DFT results

CaCoAuSiGe (space group P-4m2), 4 + 4 superlattice
functional: r²SCAN
magnetic moment: 0.3 μB per atom

tetragonal FeCoGaGe (space group No. 123), superlattice with a 2 + 2 repeat
functional: PBEsol
magnetic moment: 0.1 μB per atom

rhombohedral CsTmO2 (space group No. 166)
functional: r²SCAN
magnetic moment: 0.5 μB per atom

A15 V3Ga
functional: OFR2
magnetic moment: 0.3 μB per atom

Fe2NiAl (space group F-43m)
functional: PBEsol
magnetic moment: 1.2 μB per atom
lab value: saturation moment per atom 1.115 μB (inverse Heusler, Hg2CuTi type, SQUID magnetometry)

trigonal Ni3Pd3Cd2 (space group No. 164), superlattice with a 2 + 2 repeat
functional: rev-vdW-DF2
magnetic moment: 0.2 μB per atom

monoclinic Cr2TiTe2Se2 (space group No. 11), superlattice with a 2 + 2 repeat
functional: r²SCAN
magnetic moment: 1.1 μB per atom

Fe2GaGe (space group Fm-3m)
functional: BEEF-vdW
magnetic moment: 0.0 μB per atom

tetragonal CrHfC2 (space group No. 141)
functional: PBEsol
magnetic moment: 0.3 μB per atom

tetragonal Ti4Fe3Ir (space group No. 123)
functional: PBEsol
magnetic moment: 0.1 μB per atom

Co3Pt (space group P4/mmm)
functional: PBEsol
magnetic moment: 1.3 μB per atom

rhombohedral Ti2Co3Ir3 (space group No. 166), superlattice with a 2 + 2 repeat
functional: PBEsol
magnetic moment: 0.2 μB per atom

tetragonal GdZn2Ge2 (space group No. 139)
functional: BEEF-vdW
magnetic moment: 1.4 μB per atom

cubic Sc2IrCo (space group No. 225)
functional: HSE06
magnetic moment: 0.1 μB per atom

NiPtAuZn (space group P4/mmm), 1 + 1 superlattice
functional: v2-sregTM
magnetic moment: 0.1 μB per atom

MnSeTe, sheet, two layers, turned 180°, Se over Se
functional: LDA
magnetic moment: 1.0 μB per atom

NbWFe2Co8 (space group P-4m2), 1 + 1 superlattice
functional: r²SCAN
magnetic moment: 1.3 μB per atom

CuCo2Sn (space group P4/mmm)
functional: PBEsol
magnetic moment: 0.3 μB per atom

L12 PtNi3 (space group Pm-3m)
functional: OFR2
magnetic moment: 0.6 μB per atom
lab value: saturation moment per atom 0.415 μB (Cu3Au type, 0 K, ordered state)

orthorhombic Gd2B3C2 (space group No. 65)
functional: rev-vdW-DF2+U
magnetic moment: 2.1 μB per atom

FeNi2 (space group P-3m1)
functional: LDA
magnetic moment: 1.2 μB per atom
lab value: FeNi2 (alloy, Fm-3m): saturation moment per atom 1.444 μB (2 K, SQUID)

tetragonal InCrFBr2 (space group No. 123)
functional: BEEF-vdW
magnetic moment: 0.8 μB per atom

orthorhombic Nb4Mn3Fe (space group No. 47)
functional: PBEsol
magnetic moment: 0.1 μB per atom

tetragonal Nd2InTl (space group No. 123)
functional: TASK
magnetic moment: 2.0 μB per atom

LaCoPt (space group Imma)
functional: r²SCAN
magnetic moment: 0.4 μB per atom

cubic ordered Fe3Si0.5Ge0.5 (space group No. 200), superlattice with a 1 + 1 repeat
functional: r²SCAN
magnetic moment: 2.0 μB per atom

tetragonal Pd4NiCu3 (space group No. 123)
functional: PBEsol
magnetic moment: 0.2 μB per atom

monoclinic Fe3CoPd2 (space group No. 10)
functional: vdW-DF2
magnetic moment: 1.7 μB per atom

HfVSe4 (space group P-3m1), 2 + 2 superlattice
functional: LDA
magnetic moment: 0.2 μB per atom

tetragonal TaFe2Pt (space group No. 123)
functional: vdW-DF
magnetic moment: 0.7 μB per atom

tetragonal LaYCo2Bi4 (space group No. 129), superlattice with a 2 + 2 repeat
functional: EV93
magnetic moment: 0.2 μB per atom

CdCoNiIn (space group F-43m)
functional: OFR2
remark: not the ground state
magnetic moment: 0.3 μB per atom